DFT results

| Compound | Space group | System | Theory | Remark | Result | measured |
|---|---|---|---|---|---|---|
| LaAsS2 | Cm | - | r²SCAN | - | enthalpy of formation -1.46 eV/atom | - |
| Ni2B | P63/mmc | on the lattice of Pt2B | SCAN | - | theoretical bandgap energy 0.00 eV | unstrained Ni2B (I4/mcm): band gap 0 eV (metallic, no gap) |
| monoclinic LiCuGa2Se2S2 | C2 | - | HSE06 | doubtful: two programs disagree under PBEsol | minimum first-shell coordination distance d_min of Ga 2.303 Å | - |
| cubic Mg4P6As12S | I-43m | - | LDA | - | theoretical bandgap energy 0.17 eV | - |
| CuAu-type copper indium disulfide | - | under biaxial strain of -0.5% in the (001) plane | LDA | - | atomic volume 20.3 Å³/atom | unstrained CuInS2 (I-42d): volume 21.20 Å³/atom (diffraction) |
| L12 TiCo3 | - | under biaxial strain of -1.2% in the (111) plane | MACE-MPA-0 (machine-learned potential) | - | frequency of the lowest Γ-point optical mode (negative values denote imaginary frequencies) 156.5 1/cm | - |
| hcp Ir | P63/mmc | +1.2% biaxial strain in the (11-20) plane | PBEsol | - | theoretical bandgap energy 0.00 eV | unstrained Ir (phase not stated): band gap 0 eV (metallic, no gap) |
| rhombohedral ZrNb4VN6 | R3 | - | PBEsol | - | bulk modulus 323 GPa | - |
| hexagonal NbNi6Si | P-6m2 | - | vdW-DF-cx | - | average DOS within approximately ±0.2 eV of the Fermi level 0.423 states/eV per atom | - |
| monoclinic Ti2AsS2 | C2/m | - | rVV10 | - | atomic volume 19.2 Å³/atom | - |
| tetragonal LaSBr (lanthanum sulfobromide) | P4/nmm | - | rVV10+SOC | - | theoretical minimum direct band gap 2.838 eV | - |
| tetragonal Na2KPS4 | I-42m | - | DD-r2SCANH | - | theoretical minimum direct band gap 4.966 eV | - |